formula  symmetry  system  theory  remark  result  measured
trigonal Ga₂NAs(112̄0) surface  P3m1  3.6 Å thick film  PBEsol  -  ⟨dNN⟩ 1.982 angstrom; extent of the slab's atomic coordinates along the surface normal 2.901 angstrom; smallest interatomic separation 1.842 angstrom  -
monoclinic ordered HfS₀.₅Se₁.₅  Pm  2D form, layer count 1  r2SCAN+rVV10  -  E_vac − E_CBM 5.04 eV  -
spinel SnZn₂O₄  -  neutral vacancy on the Zn sublattice, 28-atom cell, chemical potentials of the pure elements  PBE+D3  doubtful: it includes the strain energy of another functional's geometry  E_f 6.23 eV  -
Ti4CdAlC2  P-6m2  neutral Al-on-Cd antisite, 32-atom cell  PBEsol  -  average DOS within approximately ±0.4 eV of the Fermi level 0.517 states/eV per atom  -
BaSi  Cmcm  -  PBE  -  ΔHf -0.43 eV atom⁻¹  formation enthalpy -100.2 kJ/mol (powder, Knudsen effusion vapour pressures)
hexagonal NbO₂  P6₃/mmc  2D form, layer count 1  PBE  -  work function 7.46 eV  -
Ag  -  slab model of the (001) surface, around 10 angstroms thick, outermost silver swapped out for iridium  PBE  -  net spin moment 0.53 Bohr magnetons per atom  -
Ge4SSeTe2  P21/m  -  rev-vdW-DF2  -  lattice constant a 8.344 angstrom; length of lattice vector b 4.049 angstrom; lattice parameter c 11.68 angstrom; calculated density 5.537 g/cm³; ⟨dNN⟩ 2.665 angstrom; lattice parameter β (conventional cell) 93.67 deg  -
hexagonal NbTa₂V₃C₆  P6̄  -  LDA  -  average DOS within approximately ±0.4 eV of the Fermi level 0.524 states/eV per atom  -
orthorhombic ordered Sn₀.₅Si₀.₅  Imm2  -  MACE-MPA-0 (machine-learned potential)  -  V/N 28.9 Å³ per atom  -
half-Heusler BiCuMg  -  neutral vacancy on the Mg sublattice, 24-atom cell, chemical potentials of the pure elements  PBE  doubtful: it includes the strain energy of another functional's geometry  E_f 0.48 eV  -
Sn2GeSi  P3m1  -  PBEsol  -  average DOS within approximately ±0.2 eV of the Fermi level 0.254 states/eV per atom  -
tetragonal NiCuSrAs₂  I4̄m2  Ge atom occupying an As lattice site, site fraction 1/10  PBEsol  -  average DOS within approximately ±0.4 eV of the Fermi level 0.395 states/eV per atom  -
orthorhombic CdAs(001) surface  Pbca  8.2 Å thick film  LDA  -  E_vac − E_CBM 4.04 eV  -
keatite (SiO2)  P43212  (001) surface, 9.1 Å film  MS2  -  ionisation energy 8.06 eV  SiO2 (amorphous): ionisation energy 9.4 eV
monoclinic Ga₃Te₂Se  Cm  2D form, layer count 1  PBE0@PBE  doubtful  ionisation energy 5.73 eV  -